At the GFN1-xTB (tight binding) level, orthorhombic ordered Sn0.375Si0.125Ge0.5 (Amm2) (+1% (100) biaxial strain) shows a strain-induced change in total energy of 1.546 meV/atom and a half-trace of the in-plane stress tensor (compression negative) of 0.991 GPa.
According to HSE03, orthorhombic Ag3Zn2Al (Cmmm) has a theoretical energy gap of 0.0 eV.
According to GGA-PBEsol, tetragonal TiNbO4 (I-4m2) has a near-Fermi-level density of states (DOS, window half-width ≈ 0.2 eV) of 0.613 states/eV per atom, a degree of spin polarisation around E_F of 53.56 % and a largest on-site spin moment of 0.338 μB.
At the HSE level, tetragonal TaZnGe2 (P4/nmm) shows a theoretical energy gap of 0.0 eV.
At the EV93 level, tetragonal MnGa2S4 (I-4) shows a largest on-site spin moment of 4.325 μB.
At the GGA-PBEsol level, tetragonal BaPtZn2Si (I4mm) shows a C33 of 128.0 GPa, a C44 of 40.01 GPa, a polarization-averaged intraband plasma energy of 4.518 eV, an intraband plasma energy for polarisation parallel to the basal plane of 4.272 eV, an ω_p ∥ c of 4.973 eV and an orientation-averaged ρλ product of 16.71 10⁻¹⁶ Ω m².
According to HSE06+D3(BJ), hexagonal BeS (P63/mmc) has a theoretical E_g (direct) of 4.487 eV.
According to GGA-PBEsol, orthorhombic TaWMo2As4 (Amm2) (at the lattice parameters of TaWMo2P4) has an electron-phonon resistivity at 300 K of 18 micro-ohm cm.
At the r²SCAN level, Rb2LuScS4 (P-3m1) shows a volume per atom of 25 Å³/atom.
At the r²SCAN level, rhombohedral Lu2YAlO6 (R-3) shows an electron effective mass m* of 0.49 mₑ.
At the r²SCAN level, orthorhombic Sc3As2S (Immm) shows a volume per atom of 20 Å³/atom.
At the r²SCAN+SOC level, monoclinic LaY3Sb2Se2 (Pm) (-1.5% (100) biaxial strain) shows a near-Fermi-level density of states (DOS, window half-width ≈ 0.2 eV) of 0.398 states/eV per atom, a strain-induced change in total energy of 4.114 meV/atom and a half-trace of the in-plane stress tensor (compression negative) of -1.574 GPa.
According to M05-2X, rhombohedral PbCd5Se6 (R3) has a theoretical E_g (direct) of 4.304 eV.
At the BEEF-vdW level, orthorhombic LaV2CoIr (Cmcm) shows a volume per atom of 18 Å³/atom.
According to HSE, cubic ordered MgTe0.25Se0.75 (Pm-3m) (-1% (111) biaxial strain) has a theoretical energy gap of 2.0 eV.
According to GGA-PBEsol, tetragonal Y2ZrZn (P4mm) (at the lattice parameters of Sc2ZrZn) has a near-Fermi-level density of states (DOS, window half-width ≈ 0.2 eV) of 1.015 states/eV per atom, an average electron speed at the Fermi level of 2.809 10⁵ m/s, a polarization-averaged intraband plasma energy of 3.792 eV, an intraband plasma energy for polarisation parallel to the basal plane of 4.046 eV, an ω_p ∥ c of 3.222 eV and an orientation-averaged ρλ product of 11.88 10⁻¹⁶ Ω m².
At the HSE level, tetragonal Sr2MgCrO6 (I4/m) (remark: doubtful) shows a theoretical energy gap of 1.5 eV.
According to r²SCAN, rhombohedral InPbSb2 (R-3m) has a lowest zone-centre optic mode frequency (negative when imaginary) of 65.41 cm⁻¹.
At the GGA-PBEsol level, monoclinic KNaLi2Be4P4 (C2/m) shows a lowest zone-centre optic mode frequency (negative when imaginary) of 102.2 cm⁻¹, an average electronic part of the relative permittivity of 8.343 and a direction-averaged n(0) of 2.888.
When Zr3GeO8 (I-42m) is measured, the volume is 10.91 Å³/atom (diffraction). At the r²SCAN level, Zr3GeO8 (I-42m) shows a volume per atom of 11 Å³/atom.
According to GGA-PBEsol, SrScAg5 (I-4m2) has a volume per atom of 20 Å³/atom.
At the PET-OMat-S (machine-learned potential) level, CaLaCu2As2 (P-3m1) shows a C44 of 41.47 GPa, a Poisson's ratio (Voigt–Reuss–Hill average) of 0.239, a polycrystalline P-wave velocity of 4.686 km/s, an aggregate shear-wave velocity V_S of 2.745 km/s and a Debye temperature from elastic wave velocities of 328.5 K.
According to HSE, orthorhombic HfS2 (Pca21) has a theoretical E_g (direct) of 2.336 eV.
According to r²SCAN+D3(BJ), orthorhombic CdHg2ZnTeS3 (Amm2) (+4.5% [010]/[001] shear strain) has a theoretical E_g (direct) of 0.405 eV.
When unstrained LuVO4 (I41/amd) is measured, the volume is 12.80 Å³/atom (298 K, diffraction). At the GGA-PBEsol level, scheelite-type LuVO4 (+0.5% (110) biaxial strain) shows a volume per atom of 11 Å³/atom.
According to LDA, CaAgSeI (R-3m) has a volume per atom of 27 Å³/atom.
At the PET-OMat-S (machine-learned potential) level, tetragonal CoFePt2 (I-4m2) (remark: not the ground state) shows an incompressibility of 132 GPa.
According to GGA-PBEsol, trigonal Li2Nb2Se3O (P3m1) has a ΔE_f of -1.3 eV/atom.
According to HSE, rhombohedral Nb2RuAl3 (R-3m) has a C33 of 322.7 GPa, a C44 of 116.2 GPa, a Poisson's ratio (Voigt–Reuss–Hill average) of 0.275, a polycrystalline P-wave velocity of 6.850 km/s, an aggregate shear-wave velocity V_S of 3.819 km/s and a Debye temperature from elastic wave velocities of 509.3 K.
Measurements on SiO2 (P42/mnm) find an optical gap of 8.75 eV (single crystal, 290 K, optical absorption threshold). At the GGA-PBEsol level, alpha-quartz SiO2 shows a theoretical E_g (direct) of 6.013 eV.
At the r²SCAN level, PdNi (Pm-3m) (remark: without LO-TO splitting) shows a top zone-centre optical mode of 211 cm⁻¹.
At the LDA level, tetragonal MgCoGa (I4mm) (at the lattice parameters of MgRuGa) shows a near-Fermi-level density of states (DOS, window half-width ≈ 0.2 eV) of 0.597 states/eV per atom, an average electron speed at the Fermi level of 3.813 10⁵ m/s, a degree of spin polarisation around E_F of -3.87 % and a largest on-site spin moment of 0.603 μB.